DFT results

formula & symmetry & system & observed & functional & result \\
\hline
LuVO₃ perovskite & - & - & - & r²SCAN & formation energy -3.27 eV/atom \\
tetragonal CaHo₂Zn₃ & No. 123 & (001) surface & - & r²SCAN & surface energy 1.05 J/m2 \\
rhombohedral Ag₂TiTeO₆ & No. 146 & - & - & HSE06 & computed least direct gap 2.43 eV; computed band gap with spin-orbit coupling 2.36 eV \\
tetragonal MgV₄O₉ & No. 85 & - & - & r2SCAN+U with the gap of HSE06, with independent particles & film's extinction coefficient k at 193 nm 0.32; film's refractive index n at 193 nm 2.82 \\
orthorhombic KLaSi(CN₂)₄ & No. 18 & - & - & r2SCAN+rVV10 & density 2.49 g/cm³; energy above competing phases 42 meV/atom; cohesive energy 5.91 eV/atom \\
SmPtGa & Pnma & - & - & r²SCAN & bulk modulus 116 GPa \\
orthorhombic MgTi₄N₅ & No. 71 & - & - & PBEsol & phonon-limited resistivity at 300 K along the best direction 21.23 μΩ cm; ratio of the highest to the lowest resistivity by direction 2.19; phonon-limited resistivity at 77 K by Ziman's formula 1.81 μΩ cm; rise of the phonon-limited resistivity with temperature at 300 K 0.451 % per K; Drude lifetime of the electrons at 300 K 6.8 fs; plasma energy in PBEsol 5.14 eV \\
wittichenite-type Cu₃SbS₃ & - & - & Cu3SbS3 (I-43m): volume 19.51 Å³/atom (diffraction) & r²SCAN & volume 19.1 Å³/atom \\
Hf4PdAg & P4/mmm & - & - & r²SCAN & formation energy -0.31 eV/atom \\
orthorhombic ScMg₈ & No. 63 & spin-orbit: if heavy & - & phonons alone in r2SCAN, at 300 K & phonon-limited resistivity at 300 K in r2SCAN, with any correction for spin-orbit coupling 16.51 μΩ cm; mean free path of electrons at 300 K in r2SCAN, with any correction for spin-orbit coupling 11.4 nm \\
orthorhombic Sr₃In₂P₄ & No. 58 & - & - & r2SCAN+rVV10 & formation energy -1.03 eV/atom \\
orthorhombic Ti₃O₃N₂ & No. 63 & - & - & r2SCAN+U & net magnetic moment 0.00 μB/atom \\
trigonal LiAsTeO₆ & No. 163 & temperature: 300 & - & Boltzmann equation in PBEsol & mean width of the phonons, as a share of their frequency, at 300 K by the Boltzmann equation in PBEsol 11.54 % \\
tetragonal Si₂BP & No. 122 & - & - & r²SCAN & lattice thermal conductivity in its best direction at 300 K by the Boltzmann equation in r2SCAN 164.60 W/(m K) \\
hexagonal MnCoGe & No. 186 & temperature: 600 & - & Boltzmann equation in PET-OMat, on a structure that the potential relaxed and DFT didn't & mean width of the phonons, as a share of their frequency, at 600 K by the Boltzmann equation in a learned potential 5.99 %; share of the lattice thermal conductivity that is tunnelling between modes at 600 K by the Boltzmann equation in a learned potential 10.05 %; share of the heat-carrying phonons' scattering that is by four-phonon collisions at 600 K by the Boltzmann equation in a learned potential 18.9 %; free path beyond which half of the heat is carried at 600 K by the Boltzmann equation in a learned potential 4.8 nm \\
monoclinic ScOF & - & - & - & HSE06 & computed band gap 6.45 eV \\
orthorhombic Bi₄Ti₃O₁₂ & No. 41 & - & Bi4Ti3O12 (phase not stated): refractive index 2.59 (single crystal) & r2SCAN with independent particles and HSE06's gap, at long wavelengths & long-wave birefringence by independent particles 0.062; long-wave refractive index by independent particles 2.38 \\
monoclinic AgCuGa₂Te₂S₂ & No. 5 & - & - & r2SCAN+rVV10 & volume 23.8 Å³/atom \\
Ca2ZrF8 & P-421c & - & - & r²SCAN & density 3.59 g/cm³; energy above competing phases 34 meV/atom; cohesive energy 5.68 eV/atom \\
tetragonal AgCd₂InSe₄ & No. 121 & - & - & r²SCAN & lattice thermal conductivity along a at 300 K by the Boltzmann equation in r2SCAN 1.88 W/(m K); lattice thermal conductivity along b at 300 K by the Boltzmann equation in r2SCAN 1.88 W/(m K); lattice thermal conductivity along c at 300 K by the Boltzmann equation in r2SCAN 2.04 W/(m K); free path beyond which half of the heat is carried at 300 K by the Boltzmann equation in r2SCAN 59.2 nm; mean lattice thermal conductivity with one isotope of each element at 300 K by the Boltzmann equation in r2SCAN 1.94 W/(m K); share of the heat-carrying phonons' scattering that is by four-phonon collisions at 300 K by the Boltzmann equation in r2SCAN 37.5 % \\
tetragonal Cu₂BeGeS₄ & No. 121 & - & - & AMSET without the carriers' screening of phonons (r2SCAN's bands fitted to HSE06's, with spin-orbit coupling) & share of polar phonons in the pure crystal's scattering of holes at 600 K 97 %; ratio of the best axis's peak power factor with holes at 600 K by AMSET to the worst axis's at that doping 1.2; peak power factor with holes at 600 K by AMSET along the best axis 18.6 μW/(cm K²); conductivity with 10¹⁹ holes per cm³ at 600 K by AMSET 34 S/cm; mobility with 10¹⁹ holes per cm³ at 600 K by AMSET 21 cm²/(V s) \\
Bi2Ru2O7 & Fd-3m & - & - & r2SCAN, from the optical spectrum & plasma energy of the free electrons 1.69 eV \\
tetragonal Rh₂TeO₆ & No. 136 & - & - & r²SCAN & net magnetic moment 0.00 μB/atom \\
tetragonal Cd₄O₃S & No. 121 & - & - & r²SCAN & volume 18.1 Å³/atom \\